WC run on CoTi (R-3m, no. 166) (remark: doubtful: it includes the strain energy of another functional's geometry) finished: ΔE relative to P-6m2 = -55.35 meV/atom
DFT-LDA run on AgAu2Pd (P-6m2, no. 187), lattice parameters set to Au2AgIn values finished: computed electronic band gap = 0.00 eV
rev-vdW-DF2 run on BrHg (I4/mmm, no. 139), shear strain of +1.12% between the [110] and [001] directions finished: hole eff. mass (directional harmonic avg.) = 0.683 mₑ, ΔE vs. the undeformed cell = 0.099 meV/atom, shear component of the stress tensor = 0.091 GPa
PW91 run on B2 HfPt finished: mean atomic volume = 18.5 A^3/atom [observed: volume = 16.85 Å³/atom (diffraction)]
HSE06 hybrid DFT run on half-Heusler FeSbTa (F-43m, no. 216) (remark: doubtful: the differences between the cells may be largely numerical noise or rounding) finished: computed minimum direct band gap = 2.445 eV
HSE06@PBE run on ordered Ga1.5Al0.5O3 (Cm, no. 8), [001] axis strained uniaxially by +1.5% finished: computed electronic band gap = 4.08 eV [observed: Ga1.5Al0.5O3 (alloy, monoclinic beta, C2/m): band gap = 5.15 eV (film, XPS energy loss onset)]
DFT (PBE) run on ordered ZnS0.875Se0.125 (Pm, no. 6), +3% [010] uniaxial strain, lateral dimensions fixed finished: mean NN distance = 2.381 angstrom, shortest S–neighbor distance in the first coordination shell = 2.356 angstrom, distance from S to its farthest first-shell neighbor = 2.405 angstrom
r2SCAN meta-GGA run on La4O9Y2 (C2/m, no. 12), under biaxial strain of -2.25% in the (100) plane finished: m_e* = 1.25 mₑ
DFT (PBE) run on Co3Ni3Pt2 (P4mm, no. 99) finished: enthalpy of formation = -0.08 eV atom⁻¹
DFT (PBE) run on Ge4PtSTe4 (Cm, no. 8) (remark: doubtful: it includes the strain energy of another functional's geometry) finished: enthalpy of formation = -0.12 eV atom⁻¹
PBE+D4 run on AlN (F-43m), +1.5% uniaxial strain along [111] (remark: without LO-TO splitting) finished: highest optical phonon frequency at Γ = 652 cm^-1 [observed: AlN (F-43m): highest zone-centre phonon = 646 cm⁻¹ (film, infrared spectroscopic ellipsometry)]
PET-OMat-S (machine-learned potential) run on MnFeCoNi9 (P4mm) finished: enthalpy of formation = -0.07 eV atom⁻¹
MACE-MPA-0 (machine-learned potential) run on InNbC2 (P3m1), P3m1 order with 25% unlike pairs finished: mean atomic volume = 15.4 A^3/atom
WC run on O2Si (Ima2, no. 46), biaxially strained by +1.6% in the (001) plane, cell otherwise fixed finished: m_e* = 0.61 mₑ [observed: O2Si (amorphous): electron mass = 0.5 m_e (film, tunnelling effective mass, thermally grown thin oxide, Fowler-Nordheim tunnelling)]
DFT-LDA run on L10 FeNi (P4/mmm, no. 123), under biaxial strain of +1.2% in the (001) plane finished: average DOS within approximately ±0.2 eV of the Fermi level = 0.736 states/eV per atom, average v_F = 3.961 10⁵ m/s, near-E_F spin polarization = -29.06 %, highest spin magnetic moment among all atomic sites = 2.468 Bohr magnetons [observed: unstrained Fe0.5Ni0.5 (alloy, Fm-3m): ordered moment = 2.6 μB (for Fe, neutron diffraction and magnetometry)]
r2SCAN meta-GGA run on HfTi3Si4 (Pm), Pm order with 30% unlike pairs finished: mean atomic volume = 15.3 A^3/atom